We ran DFT (r2SCAN) on triclinic SrMn2Si2O8 (P1) and found that its maximum atom-resolved spin moment is 3.730 μ_B.
When rhombohedral Si2GeSn (R3m) (-1% uniaxial strain along [11-20]) is calculated with CHGNet 0.3.0 (machine-learned potential) (remark: doubtful: it relaxed to a cell whose proportions differ from the given one's by over 8%), the energy difference ΔE with respect to the unstrained lattice is 0.179 meV per atom and the σ_uniaxial (tensile > 0) is -0.226 GPa.
When CsCu2I3 (Cmcm) is calculated with SevenNet-0+D3(BJ) (machine-learned potential) (remark: doubtful: it relaxed to a cell whose proportions differ from the given one's by over 8%), the volume per atom is 33.0 Å3/atom. Measurements on it find a volume of 35.30 Å³/atom (diffraction).
We ran MACE-MPA-0 (machine-learned potential) on monoclinic Zr5CN4 (C2/m) (+1% biaxial strain in the (100) plane) and found that its energy difference ΔE with respect to the unstrained lattice is 3.685 meV per atom and its mean biaxial stress (tension positive) is 4.698 GPa.
We ran SCAN on orthorhombic PdAu (Imm2) (remark: doubtful: it includes the strain energy of another functional's geometry) and found that its formation enthalpy is -0.09 eV per atom.
We ran DFT-PBEsol on tetragonal NiW (P4/mmm) and found that its density of states within about 0.2 eV of the Fermi energy is 0.907 states/eV per atom, its mean Fermi speed is 4.214 10⁵ m/s, its Hill shear modulus is 112.5 GPa, its Hill Young's modulus E_H is 298.3 GPa, its C11 is 522.5 GPa and its C12 is 131.9 GPa.
When trigonal MgZn3O4 (P3m1) (+3% biaxial strain in the (0001) plane, other dimensions held) is calculated with DFT (r2SCAN), the calculated E_g is 1.46 eV. When Mg0.25Zn0.75O (alloy, wurtzite, P63mc) is measured, the band gap is 3.8 eV (film, 300 K, optical absorption).
We ran DFT-PBE on monoclinic NbWSe4 (Cm) (remark: doubtful: it includes the strain energy of another functional's geometry) and found that its formation enthalpy is -0.70 eV per atom.
When CaMnBi2 (I-4m2) (+4.5% uniaxial strain along [100], other dimensions held) is calculated with DFT-PBEsol, the average nearest-neighbour interatomic distance is 3.042 angstrom, the d_min(Bi–first shell) is 2.782 angstrom and the first-shell Bi bond distance (max.) is 3.467 angstrom.
We ran DFT (r2SCAN) on marcasite-type FeSe2 (Pnnm) and found that its calculated E_g is 0.80 eV. In the lab, it shows a band gap of 0.9 eV.
We ran revPBE+D3(BJ) on rhombohedral Mg2SnGeO6 (R3) (at 8 GPa) and found that its volume per atom is 10.2 Å3/atom.
When Mo4Se5Te3 (Pm) (-0.5% biaxial strain in the (001) plane) is calculated with hybrid DFT (HSE06), the calculated E_g is 1.09 eV.
When rhombohedral Sc2Al2C2Ge (R3m) is calculated with SevenNet-0 (machine-learned potential) (remark: without LO-TO splitting), the highest Γ-point phonon frequency is 662 cm-1.
We ran PET-MAD-S 1.6 (machine-learned potential) on tetragonal TaNbP2 (P4/mmm) and found that its volume per atom is 16.2 Å3/atom.
When orthorhombic NbW2MoSe8 (Imm2) (at 4.5 GPa) is calculated with GFN1-xTB (tight binding), the density of states within about 0.4 eV of the Fermi energy is 0.317 states/eV per atom.
When rhombohedral B4NPAs2 (R3m) is calculated with DFT-PBE, the formation enthalpy is 0.03 eV per atom.
When Ba3Ti2SnO9 (Cmm2) (+2.4% uniaxial strain along [010]) is calculated with DFT (r2SCAN), the energy difference ΔE with respect to the unstrained lattice is 6.195 meV per atom and the σ_uniaxial (tensile > 0) is 6.277 GPa.
We ran r2SCAN+SOC on orthorhombic Hg3Cd3STe5 (Pmmm) and found that its calculated E_g is 0.00 eV.
We ran DFT (r2SCAN) on trigonal TaNbAl10 (P312) (+0.75% biaxial strain in the (0001) plane) and found that its volume per atom is 16.1 Å3/atom.
We ran DFT-PBEsol on LiBiPb2O6 (R3) (-1.5% biaxial strain in the (0001) plane, other dimensions held) and found that its average nearest-neighbour interatomic distance is 2.161 angstrom, its d_min(O–first shell) is 2.127 angstrom and its first-shell O bond distance (max.) is 2.361 angstrom.
When Ba3CdV2O9 (P-3m1) is calculated with DFT-PBE, the volume per atom is 13.8 Å3/atom.
When a 2D form of MgSn5O6 is calculated with PBE0@PBE, the calculated E_g is 4.31 eV.
We ran r2SCAN+D3(BJ) on trigonal Sn5S3Se7 (P3m1) (+3% biaxial strain in the (0001) plane, other dimensions held) and found that its average nearest-neighbour interatomic distance is 2.696 angstrom, its d_min(S–first shell) is 2.643 angstrom and its first-shell S bond distance (max.) is 2.645 angstrom.
When antiperovskite Sr3SnO is calculated with DFT-PBEsol, the Hill shear modulus is 38.76 GPa, the Hill Young's modulus E_H is 91.90 GPa, the C11 is 96.16 GPa, the C12 is 24.98 GPa, the C44 is 41.03 GPa and the Poisson's ratio (Hill) is 0.185.
When orthorhombic Ta2O5 (Pmmn) (+2.25% biaxial strain in the (010) plane) is calculated with DFT-PBE, the m_e* is 0.57 m₀.
We ran PET-MAD-S 1.6 (machine-learned potential) on Cd4S3Te (Cm) and found that its volume per atom is 27.6 Å3/atom.
When orthorhombic SrBi (Cmcm) is calculated with DFT-PBEsol, the volume per atom is 35.8 Å3/atom.
When orthorhombic Pt2AuAg (Pmm2) is calculated with SevenNet-0 (machine-learned potential), the volume per atom is 16.7 Å3/atom.
We ran RPBE on a 2D form of HfSnSe4 (on the lattice of HfSnS4) (remark: doubtful) and found that its density of states within about 0.2 eV of the Fermi energy is 0.188 states/eV per atom.
We ran RPBE on cubic KVH3 (Pm-3m) and found that its maximum atom-resolved spin moment is 2.310 μ_B.
When trigonal Al2AsP (P3m1) (P3m1 order with 17% unlike pairs) is calculated with PET-OMat-S (machine-learned potential), the formation enthalpy is -0.55 eV per atom.
We ran PBE+U on trigonal NaCuFeF6 (P321) and found that its formation enthalpy is -2.46 eV per atom.